| crystal | space group | system | method | volume [Å³/atom] | experiment |
|---|---|---|---|---|---|
| Ru | - | - | r2SCAN | 13.5 | volume = 13.55 Å³/atom (diffraction) |
| Al5P2As2Sb | R3m | - | vdW-DF3-opt2 | 23.3 | - |
| trigonal C4 Cr1 Hf1 Si2 | P3m1 | - | r2SCAN+rVV10 | 11.9 | - |
| cubic Y6InBiO2 (yttrium indium bismuth oxide) | Fm-3m | - | BEEF-vdW | 22.4 | - |
| orthorhombic Br2 Cl2 Cs2 I2 Sn1 | Fmmm | - | r2SCAN+D3(BJ)-ATM+SOC | 37.4 | - |
| cubic Mg3CdTe4 (magnesium cadmium telluride) | P-43m | - | LDA | 32.6 | - |
| tetragonal V-Cu compound V3Cu2 | I4/mmm | pressurized to 3 GPa | vdW-DF3-opt1 | 12.2 | - |
| tetragonal O4 Si1 Ti1 | I-4 | - | MS-B86bl | 20.8 | - |
| Sr2Au | Pnnm | -1.2% biaxial strain in the (010) plane | r2SCAN | 41.0 | - |
| trigonal SnTe2 (tin telluride) | P-3m1 | - | LDA | 29.8 | - |
| cubic Hf-Cu-Pd compound Hf2CuPd | Fm-3m | - | r2SCAN | 17.5 | - |
| trigonal ScGaN2 (scandium gallium nitride) | P-3m1 | - | r2SCAN | 10.5 | - |